Calculated properties

We ran r2SCAN on AuCu2V (P4/mmm, No. 123) and found that its V/N is 14.1 Å³ per atom.

We ran r2SCAN on Al5Au2Mg3 (C2/m, No. 12) and found that its V/N is 18.1 Å³ per atom.

When AgRu2P3 (P21/m, No. 11) (without spin polarization) is calculated with r2SCAN+rVV10, the V/N is 14.7 Å³ per atom.

When AlGaFe (Fdd2, No. 43) (without spin polarization) is calculated with r2SCAN, the V/N is 12.6 Å³ per atom.

When V8Al2ScNa2KSi14O46 (P1, No. 1) is calculated with r2SCAN+U+rVV10, the V/N is 17.2 Å³ per atom.

We ran r2SCAN+rVV10 on AlGe5Bi2 (Pmm2, No. 25) and found that its V/N is 24.1 Å³ per atom.

We ran r2SCAN+U on PdNiF4 (P4/mmm, No. 123) and found that its V/N is 12.6 Å³ per atom.

When RhSiSb (Cmce, No. 64) is calculated with r2SCAN+rVV10, the V/N is 17.9 Å³ per atom.

When NaSrGeNbO6 (R3, No. 146) is calculated with r2SCAN, the V/N is 11.5 Å³ per atom.

We ran r2SCAN on Zn2Sr2SiN4 (Pc, No. 7) and found that its V/N is 14.2 Å³ per atom.

Measurements on Zr3Co (Cmcm) find a volume of 19.83 Å³/atom (diffraction). When Zr3Co (Cmcm) is calculated with r2SCAN, the V/N is 19.9 Å³ per atom.

When HfSc2MnSe6 (R-3, No. 148) is calculated with r2SCAN+rVV10, the V/N is 23.6 Å³ per atom.

When Al2N (P3m1, No. 156) is calculated with r2SCAN, the V/N is 12.7 Å³ per atom.

We ran r2SCAN+U on NiSr3O4 (I-43m, No. 217) and found that its V/N is 15.1 Å³ per atom.

When Cu5Ag4O10 (P-1, No. 2) is calculated with r2SCAN, the V/N is 12.2 Å³ per atom.

When GaTiSbO6 (Fdd2) is calculated with r2SCAN+rVV10, the V/N is 10.6 Å³ per atom.